At the MACE-MPA-0 (machine-learned potential) level, tetragonal ordered W0.5Mo0.5B (space group I-4m2, tetragonal) shows a volume of 10.5 Å³/atom. Measurements on Ta (Im-3m) find a volume of 18.06 Å³/atom (diffraction). According to SCAN, bcc elemental tantalum has a volume of 17.6 Å³/atom. At the PBEsol level, IrSbSe (space group Pca21) shows a volume of 19.7 Å³/atom. According to PBE+D3(BJ), monoclinic ZrPtS4 (space group P2/m, monoclinic) has a volume of 19.7 Å³/atom. According to PET-MAD-S 1.6 (machine-learned potential), rhombohedral La2PbHfO6 (space group R-3, rhombohedral) (biaxial ε_∥ = -1.5%, (0001) plane) has a volume of 15.9 Å³/atom. At the RPBE level, Nb2Se5 (space group I4/mmm) (at 4 GPa) shows a volume of 37.2 Å³/atom. According to r2SCAN, tetragonal Sr2HfSnO6 (space group P4/mmm, tetragonal) (P = 5 GPa) has a volume of 13.3 Å³/atom. According to r²SCAN+D3(BJ), hexagonal AlBN2 (space group P-6m2, hexagonal) has a volume of 12.3 Å³/atom. At the PBEsol level, rhombohedral Hf2CoNiSi2 (space group R3m, rhombohedral) (+0.5% [0001] uniaxial strain) shows a volume of 15.7 Å³/atom. Experimentally, unstrained CoCrO4 (Cmcm) has a volume of 11.92 Å³/atom (diffraction). According to PBE, orthorhombic cobaltous chromate (space group Cmcm, orthorhombic) (biaxial ε_∥ = +0.8%, (010) plane) has a volume of 11.9 Å³/atom. According to SevenNet-l3i5 (machine-learned potential), monoclinic Ba2As2O5 (space group P21/c, monoclinic) has a volume of 18.7 Å³/atom. At the PBEsol level, orthorhombic Ag5InSnSb (space group Pmm2, orthorhombic) (biaxial ε_∥ = +3%, (001) plane) shows a volume of 19.8 Å³/atom. At the SevenNet-l3i5 (machine-learned potential) level, monoclinic RuRhAl2 (space group P2/m, monoclinic) (P4/mmm-ordered) shows a volume of 13.4 Å³/atom. Experimentally, YTaO4 (P2/c) has a volume of 12.22 Å³/atom (diffraction). According to PBE, M'-yttrium orthotantalate (space group P2/c, monoclinic) has a volume of 12.6 Å³/atom. At the PBEsol level, monoclinic Sc3NiSi3 (space group C2/m, monoclinic) shows a volume of 16.3 Å³/atom. Experimentally, LuBO3 (R-3c) has a volume of 11.31 Å³/atom (diffraction). At the MS2 level, beta-lutetium orthoborate shows a volume of 11.2 Å³/atom. According to PBE, rhombohedral TlScTe2 (space group R-3m, rhombohedral) has a volume of 32.2 Å³/atom. At the GFN1-xTB (tight binding) level, SiGe (space group P-3m1) shows a volume of 23.1 Å³/atom. At the PBE+D3(BJ) level, trigonal ordered GaSe0.25S0.75 (space group P-3m1, trigonal) (P-3m1 ordering, 17% unlike pairs) shows a volume of 22.5 Å³/atom. According to PBE+D3(BJ), monoclinic NbSnPtS6 (space group Cm, monoclinic) has a volume of 19.9 Å³/atom. At the SevenNet-l3i5 (machine-learned potential) level, tetragonal Mn3Co3Sn2 (space group P4mm, tetragonal) (remark: not the ground state) shows a volume of 13.5 Å³/atom. At the PBEsol level, cubic AgCuCoIn (space group F-43m, cubic) (P = 10 GPa) shows a volume of 13.7 Å³/atom. At the r²SCAN+rVV10 level, orthorhombic Al3B5N8 (space group Amm2, orthorhombic) (P = 2 GPa) shows a volume of 10.3 Å³/atom. Measurements on LaOCl (P4/nmm) find a volume of 19.46 Å³/atom (diffraction). At the MACE-MPA-0 (machine-learned potential) level, PbFCl-type lanthanum oxide chloride shows a volume of 19.6 Å³/atom. According to EAM (force field), orthorhombic Fe3Co4Ni5 (space group Pmmm, orthorhombic) has a volume of 11.2 Å³/atom. According to PBEsol, BaCa2S3 (space group P-3m1) has a volume of 25.3 Å³/atom. At the MACE-MPA-0 (machine-learned potential) level, monoclinic HfMo3N4 (space group P2/m, monoclinic) (biaxial ε_∥ = -2%, (001) plane) shows a volume of 10.3 Å³/atom. According to GFN1-xTB (tight binding), Al4P3As (space group I-42m) (-0.5% biaxial strain in the (001) plane) has a volume of 21.3 Å³/atom. In experiments on SiC (R3m), the volume is 10.33 Å³/atom (diffraction). At the PBEsol level, SiC (space group P3m1) shows a volume of 10.6 Å³/atom. According to r2SCAN, orthorhombic WRe (space group Cmmm, orthorhombic) (biaxial ε_∥ = +1%, (100) plane) has a volume of 15.5 Å³/atom. According to SevenNet-0 (machine-learned potential), trigonal GaAl2AsSb2 (space group P3m1, trigonal) (biaxial ε_∥ = -0.75%, (0001) plane) has a volume of 27.5 Å³/atom. At the PBEsol level, orthorhombic ordered Sn0.5Si0.5O2 (space group Cmmm, orthorhombic) (+0.8% [100] uniaxial strain) shows a volume of 10.0 Å³/atom.